crystal	space group	system	measured	method	remark	result
Na2TaNbO6	R3	-1.5% biaxial strain in the (0001) plane	-	DFT (PBE)	-	lattice constant a 5.302 Å; lattice constant c 16.06 Å; density 5.300 g/cm³; mean distance to the nearest neighbour 1.998 Å; shortest distance from Na to its first shell of neighbours 2.355 Å; longest distance from Na to its first shell of neighbours 2.508 Å
tellurobismuthite (bismuth telluride)	-	-	smallest direct gap = 0.18 eV	DFT (LDA)	-	theoretical smallest direct gap 0.346 eV
Tl2Ga2Se3Te	P3m1	+2.4% uniaxial strain along [11-20], other dimensions held	-	PBE+D3(BJ)	-	theoretical band gap 0.00 eV
zirconium hafnium oxide ZrHf₃O₈	C222, #21	-	-	DFT (PBE)	-	mean electron mass 0.65 m_e
In2Al3As5	C2	-1% biaxial strain in the (001) plane	-	DFT (PBEsol)	-	lattice constant a 12.90 Å; lattice constant b 5.782 Å; lattice constant c 9.182 Å; density 4.635 g/cm³; mean distance to the nearest neighbour 2.482 Å; shortest distance from As to its first shell of neighbours 2.446 Å
KRbInNaCl₆	F4̄3m, #216	-	-	PBEsol+D3	doubtful	hole mass (harmonic mean over directions) 1.567 m_e
cobalt nickel arsenide CoNiAs₂	P3̄m1, #164	[112̄0] axis strained uniaxially by -0.8%	-	DFT (PBE)	-	mean transverse strain 0.285 %
strontium lead titanium oxide SrPbTi₂O₆	P4mm, #99	same cell size and shape as CaPbTi₂O₆	-	DFT (PBE)	-	mean distance to the nearest neighbour 1.998 Å; mean distance from the Sr site to its 4 nearest neighbours 2.565 Å
TaOSe	Pmn2₁, #31	-	-	DFT (PBE)	-	volume 17.3 Å³/atom
beta-germanium nitride	P6₃/m, #176	-	Ge3N4 (Fd-3m): highest zone-centre phonon = 856 cm⁻¹ (powder, Raman spectroscopy)	DFT (r2SCAN)	without LO-TO splitting	top optical phonon 916 cm-1
TiMo intermetallic	R3̄m, #166	-	-	PET-OMat-S (machine-learned potential)	-	energy relative to the C2/m structure 99.12 meV/atom
GeSn2N4	P21/m	-	-	DFT (PBEsol)	-	shortest distance from N to its first shell of neighbours 1.832 Å; longest distance from N to its first shell of neighbours 2.061 Å